{"compound": "thorium nitride fluoride", "space_group": "R-3m", "system": "+1.5% (0001) biaxial strain", "method": "DFT-PBEsol", "mean atomic volume [Å³ per atom]": 15.6}
{"compound": "CuCd2Ti6", "space_group": "Fmmm", "method": "DFT-PBEsol", "mean atomic volume [Å³ per atom]": 16.7}
{"compound": "GeSi9C2", "space_group": "Pmm2", "system": "+0.8% uniaxial strain along [100]", "method": "DFT-PBEsol", "mean atomic volume [Å³ per atom]": 16.5}
{"compound": "Sn2YMg", "space_group": "P4/mmm", "method": "r2SCAN-L", "mean atomic volume [Å³ per atom]": 24.5}
{"compound": "CH3Cl", "space_group": "Cmc2_1", "method": "PBEsol+D3(BJ)", "mean atomic volume [Å³ per atom]": 10.3}
{"compound": "CuW4", "space_group": "I4/m", "method": "DFT-PBEsol", "mean atomic volume [Å³ per atom]": 15.0}
{"compound": "FrK2I2Cl", "space_group": "Cm", "method": "TM", "mean atomic volume [Å³ per atom]": 42.8}
{"compound": "Ga4AsP3", "space_group": "Amm2", "method": "GFN1-xTB (tight binding)", "mean atomic volume [Å³ per atom]": 24.0}
{"compound": "Al3In3P5As", "space_group": "P3m1", "method": "DFT-PBEsol", "mean atomic volume [Å³ per atom]": 23.2}
{"compound": "Sc6WO12", "space_group": "R-3", "method": "hybrid DFT (HSE06)", "mean atomic volume [Å³ per atom]": 11.3, "measured": "volume 11.64 Å³/atom (diffraction)"}
{"compound": "SnGeO4", "space_group": "Cmmm", "system": "+3% (001) biaxial strain", "method": "DFT (r2SCAN)", "mean atomic volume [Å³ per atom]": 11.2}
{"compound": "GaAl2Cd3Ir6", "space_group": "Cmmm", "method": "hybrid DFT (HSE06)", "mean atomic volume [Å³ per atom]": 15.0}
{"compound": "BeMgGe2P4", "space_group": "I-4", "method": "MS1", "mean atomic volume [Å³ per atom]": 19.7}
{"compound": "InPdO2", "space_group": "P6_3/mmc", "method": "DFT-PBEsol", "mean atomic volume [Å³ per atom]": 13.9}
{"compound": "Cr2ZrSiC4", "space_group": "P3m1", "method": "DFT (r2SCAN)", "mean atomic volume [Å³ per atom]": 11.6}
{"compound": "ScYLa2", "space_group": "Pmmm", "method": "MS0", "remark": "doubtful: it relaxed to a cell whose proportions differ from the given one's by over 8%", "mean atomic volume [Å³ per atom]": 32.5}
{"compound": "Hf3TaC4", "space_group": "Pm-3m", "method": "r2SCAN-L", "mean atomic volume [Å³ per atom]": 12.1}
{"compound": "AgCoBa2C", "space_group": "P4/mmm", "method": "MACE-MPA-0 (machine-learned potential)", "mean atomic volume [Å³ per atom]": 25.6}
{"compound": "AgAl4LaS8", "space_group": "R3m", "method": "DFT-PBEsol", "mean atomic volume [Å³ per atom]": 20.0}
{"compound": "Mo5Nb", "space_group": "Cmmm", "method": "r2SCAN+rVV10", "mean atomic volume [Å³ per atom]": 15.9}
{"compound": "AlAg2Lu3", "space_group": "P-3m1", "method": "DFT-PBEsol", "mean atomic volume [Å³ per atom]": 21.5}
{"compound": "SnAu4Sc4Ge3", "space_group": "P-43m", "method": "PET-OMat-S (machine-learned potential)", "mean atomic volume [Å³ per atom]": 21.3}
{"compound": "Ag2CuSbTe4", "space_group": "Cmmm", "method": "hybrid DFT (HSE06)", "mean atomic volume [Å³ per atom]": 25.0}
{"compound": "Pb2CdSnTe4", "space_group": "R3m", "method": "DFT-PBEsol", "mean atomic volume [Å³ per atom]": 31.1}